Simulation summary

Experiment gives ScS (Fm-3m) an electron–phonon coupling constant of 0.61 (rocksalt, ceramic, by McMillan's formula, specific heat with McMillan formula). DFT-r2SCAN predicts that NaCl-type scandium monosulfide has an electron-phonon interaction constant lambda of 0.912 and an electron mean free path at room temperature of 2.614 nm.
When CaSi (Cmcm) is measured, the resistivity is 61.8 μΩ cm (CrB type, 300 K, four-point van der Pauw). DFT-PBEsol predicts that CrB-type calcium monosilicide has an electron-phonon resistivity at 300 K of 32.3 μΩ-cm.
DFT-PBEsol gives CaCu5-type YCu₅ an electron-phonon resistivity at 300 K of 10.1 μΩ-cm.
PET-OMAD-S (machine-learned potential) gives cubic hafnium niobium carbide (HfNb₃C₄) [Pm3̄m, #221] a transverse wave speed cT in a polycrystalline solid of 4.049 km s⁻¹ and a Debye temperature from elastic constants of 597.0 K.